First-principles data

* MgBa₂O₂I₂ (I4/mmm): DFT-PBEsol Debye temperature (elastic) 206.8 K
* TaMoInC (P-3m1): DFT-HSE06 formation energy per atom -0.27 eV atom⁻¹
* Ni₂Ge (P6₃/mmc), under biaxial strain of -2% in the (0001) plane: DFT (LDA) lowest zone-center optical phonon frequency (negative if imaginary) 93.06 cm⁻¹
* Al4CN2O (I-42m): DFT-PBEsol lowest zone-center optical phonon frequency (negative if imaginary) 298.7 cm⁻¹, κl,avg (300 K) 85.55 W/m·K, κL (⊥ c, 300 K) 86.31 W/m·K, lattice thermal conductivity κL along c at room temperature 84.03 W/m·K, average lattice thermal conductivity of the isotopically pure crystal at room temperature 85.67 W/m·K
* CoSc₂ (I4/mcm), with the lattice vectors of Nb₂Co: DFT-HSE06 calculated bandgap energy 0.00 eV
* NaBO2 (I-42d): DFT-PBEsol direction-averaged n(0) 1.676, optical birefringence (extraordinary minus ordinary) -0.005 [observed: NaBO2 (R-3c): refractive index 1.57 (at 589 nm, middle principal value)]
* Sn₂Ir₂Ag (P3̄m1): MACE-MPA-0 (machine-learned potential) C44 38.91 GPa, polycrystalline Poisson's ratio ν (Hill average) 0.374, longitudinal wave speed cL in a polycrystal 3.679 km s⁻¹, polycrystalline transverse sound velocity 1.649 km s⁻¹, Debye temperature (elastic) 206.0 K
* Al₆Ti (C2/m): DFT-PBEsol V/N 16.2 Å3/atom
* Zr₂VCN₂ (Imm2): PET-OMAD-S (machine-learned potential) V/N 11.0 Å3/atom
* Li6AsSb (P-6m2): DFT-PBEsol directionally averaged hole effective mass (harmonic mean) 0.408 m_0, modulus of rigidity (Hill average) 26.92 GPa, isotropic Young's modulus in the Voigt–Reuss–Hill (VRH) scheme 63.31 GPa, C11 80.68 GPa, C12 19.30 GPa
* MgHgSe2 (I-42d), +2% uniaxial strain along [001], other dimensions held: PET-OMat-S (machine-learned potential) lowest zone-center optical phonon frequency (negative if imaginary) 31.15 cm⁻¹
* Zn₂Pt₂IrNiTa₂ (C222), under biaxial strain of -0.8% in the (001) plane: DFT-r2SCAN V/N 14.5 Å3/atom
* BaRhO6I (P312), +6.75% shear strain between [11-20] and [0001]: DFT-r2SCAN calculated lowest direct band-gap energy E_dir 2.204 eV
* SbP₅ (Cm): rev-vdW-DF2 calculated lowest direct band-gap energy E_dir 0.432 eV
* TiNbSi2 (Immm), on the lattice of TiVSi2: DFT-PBEsol avg. NN distance rNN 2.514 angstrom, average distance from the Nb site to its 12 nearest neighbors 2.685 angstrom
* SnInCu₂Pt₂ (I4mm): DFT-HSE06 formation energy per atom -0.42 eV atom⁻¹
* Ti₃La (P6̄m2): DFT-r2SCAN V/N 20.8 Å3/atom
* AlGaNi₂ (P6₃/mmc): MACE-MPA-0 (machine-learned potential) V/N 13.1 Å3/atom
* BaSrNb2O6 (Fm-3m), at 2.5 GPa: TM calculated bandgap energy 0.00 eV
* CuIrMoV (Pmmm): DFT-HSE06 bulk elastic modulus 264 GPa
* HgSe (P4₂/mnm): DFT-r2SCAN formation energy per atom -0.22 eV atom⁻¹ [observed: HgSe (sphalerite, F-43m): formation enthalpy -58.6 kJ/mol]
* Mn2AlB2 MAB phase (Cmmm): DFT-HSE06 V/N 8.8 Å3/atom [observed: volume 9.35 Å³/atom (diffraction)]
* MgBaN₁₂ (F222): DFT-PBEsol direction-averaged optical dielectric constant 3.206, direction-averaged n(0) 1.790
* AlNbZrC (P6₃mc): r2SCAN+SOC V/N 15.8 Å3/atom
* MnC₄ (Pnnm), with the lattice vectors of MnB₄: DFT-PBEsol lowest zone-center optical phonon frequency (negative if imaginary) -404.2 cm⁻¹
* MgZrRhZn (F-43m): PET-OMat-S (machine-learned potential) lowest zone-center optical phonon frequency (negative if imaginary) 96.58 cm⁻¹
* MgSc2Rh (P4mm), at 6 GPa: DFT-HSE06 V/N 18.5 Å3/atom
* ZnPdPtZr (I4̄m2): DFT-PBEsol V/N 15.8 Å3/atom
* AuPt₂ (I4/mmm): DFT-PBEsol electronic density of states near the Fermi level (within about 0.2 eV) 1.255 states/eV per atom, mean Fermi velocity ⟨vF⟩ 3.661 10⁵ m/s
* Zr₃ScC (Pm3̄m): MACE-MPA-0 (machine-learned potential) V/N 19.7 Å3/atom
* ZrSrSi₂O₇ (C2): r2SCAN+D3(BJ) formation energy per atom -3.36 eV atom⁻¹
* SnCeO₄ (P4/mmm), under biaxial strain of -3% in the (001) plane: DFT-HSE06 V/N 11.5 Å3/atom